1. monoclinic Ni4BP in C2/c, no. 15: r2SCAN volume 10 Å³/atom
2. C17H16O2 in P-1: r²SCAN+rVV10 volume 9 Å³/atom
3. cubic Fr2LiPmI6 in Fm-3m, no. 225: r²SCAN+rVV10 volume 43 Å³/atom
4. Hf4Fe4Ge7 in I4/mmm: r2SCAN volume 15 Å³/atom
5. rhombohedral LiSrTlSn in R3m, no. 160: r2SCAN volume 29 Å³/atom
6. RbCaPSe4 in P21/m: r²SCAN+rVV10 volume 29 Å³/atom
7. Zr2VMnGe2 in P-4m2: r2SCAN volume 17 Å³/atom
8. SrAgScTe3 in Cmcm: r²SCAN+rVV10 volume 29 Å³/atom
9. rhombohedral Sc4PdGa2Al in R-3m, no. 166: r2SCAN volume 19 Å³/atom
10. tetragonal Hf5FeSb2 in I4/mcm, no. 140: r2SCAN volume 20 Å³/atom
11. NbRhP in P-62m: r2SCAN volume 14 Å³/atom
12. monoclinic La6PtTe5 in C2/m, no. 12: r²SCAN+rVV10 volume 33 Å³/atom
13. trigonal CdRhIO6 in P-31c, no. 163: r2SCAN volume 12 Å³/atom
14. monoclinic Au6Sn2Ge in C2/m, no. 12: r2SCAN volume 21 Å³/atom
15. tetragonal titanium diantimonide in I4/mcm, no. 140: r2SCAN volume 22 Å³/atom; vs expt.: volume 21.51 Å³/atom (293 K, diffraction)
16. Ta2Mn3Al in P63/mmc: r2SCAN volume 14 Å³/atom
17. monoclinic Y3Au7Ga4 in C2/m, no. 12: r2SCAN volume 19 Å³/atom
18. tetragonal tungsten bronze Sr3Nb5O15: r2SCAN volume 13 Å³/atom
19. tetragonal SnTe3 in P4/nmm, no. 129: r²SCAN+rVV10 volume 32 Å³/atom
20. tetragonal BiMg30CoO32 in P4/mmm, no. 123: r²SCAN+U volume 10 Å³/atom
21. tetragonal CaAu2Br8 in I422, no. 97: r²SCAN+rVV10 volume 30 Å³/atom
22. rhombohedral Zr3TaSe8 in R-3m, no. 166: r²SCAN+rVV10 volume 25 Å³/atom
23. hexagonal Eu3AlVS7 in P63, no. 173: r2SCAN volume 22 Å³/atom
24. monoclinic Ag3IrCl6F2 in C2/m, no. 12: r2SCAN volume 21 Å³/atom
25. Ti5Mn24 in I-43m: r2SCAN volume 14 Å³/atom
26. η-Ti4Zn2N: r2SCAN volume 14 Å³/atom
27. tetragonal NaZnPSe4 in I-4, no. 82: r²SCAN+rVV10 volume 27 Å³/atom
28. tetragonal SrMnAsF in P4/nmm, no. 129: r2SCAN volume 19 Å³/atom
29. tetragonal LaVSi in P4/nmm, no. 129: r2SCAN volume 22 Å³/atom
30. orthorhombic SrZn2AlGe in Imm2, no. 44: r2SCAN volume 20 Å³/atom
31. K2BeH4 in Pnma: r2SCAN volume 14 Å³/atom
32. cubic HfIr2Zn in Fm-3m, no. 225: r2SCAN volume 15 Å³/atom